Calculated properties

PBEsol gives TiMoN2 (Pmm2) a volume of 10 Å³ per atom.
PBE gives MnSnTa2O8 (C2/m) (+2.4% biaxial strain in the (100) plane) a volume of 16 Å³ per atom.
r2SCAN gives Al2PAs (R3m) (+1.2% biaxial strain in the (0001) plane) a volume of 22 Å³ per atom.
PBE+D4 gives HgCuBr2 (P-4m2) a volume of 26 Å³ per atom.
LDA gives YSbO4 (Cmmm) (at 7.5 GPa) a volume of 13 Å³ per atom.
PBE gives antiperovskite Mn3GaC a volume of 11 Å³ per atom. Measurements on it find a volume of 11.83 Å³/atom (diffraction).
SevenNet-l3i5 (machine-learned potential) gives fluorite TiO2 (Fm-3m) a volume of 9 Å³ per atom. Measurements on TiO2 (P42/mnm) find a volume of 10.41 Å³/atom (diffraction).
LDA gives AsSbSTe2 (R3m) (at 4 GPa) a volume of 24 Å³ per atom.
PBEsol gives LaRu3GeSi (P6_3/mmc) a volume of 17 Å³ per atom.
PBEsol predicts that W2MoO9 (Cmmm) (-0.75% uniaxial strain along [010]) has a volume of 15 Å³ per atom.
PBE predicts that PbTi2SnO6 (P4/mmm) (at 4.5 GPa) has a volume of 12 Å³ per atom.
LDA predicts that Sn2NF (Pmn2_1) (-2% uniaxial strain along [100]) has a volume of 17 Å³ per atom.